Computed values

Fe3CoNi8 (P2/m, No. 10), +2.25% uniaxial strain along [001] | DFT (LDA) | total magnetic moment per atom: 1.29 Bohr magnetons per atom
Au2PbP2 (Cmcm, No. 63), -0.75% biaxial strain in the (001) plane | DFT-PBEsol | unit-cell parameter a: 3.207 Å | b lattice parameter: 11.31 Å | lattice constant c: 11.26 Å | crystal density: 10.79 g/cm3 | average nearest-neighbor distance ⟨dNN⟩: 2.381 Å | minimum first-shell distance around Pb: 2.871 Å; vs experiment: Au2PbP2 (Cmcm): a = 3.236, b = 11.371, c = 11.218 Å (diffraction, on the paper's own axes)
Ga2S2Te (I41md, No. 109), at 4 GPa | PBE+D3 (remark: without LO-TO splitting) | ω_max(Γ): 410 cm^-1
2H-ScCuO2 (P63/mmc, No. 194), +1.2% biaxial strain in the (10-10) plane | rigid-ion Morse (force field) | strain energy: 4.411 meV atom⁻¹ | average in-plane stress (tensile positive): 4.506 GPa